compound	symmetry	system	method	computed energy gap [eV]	lab value
HfSe₂ (hafnium(IV) selenide)	R3̄m, no. 166	P = 4 GPa	LDA	0.00	HfSe2 (1T octahedral layered, P-3m1) at ambient pressure: band gap = 1.13 eV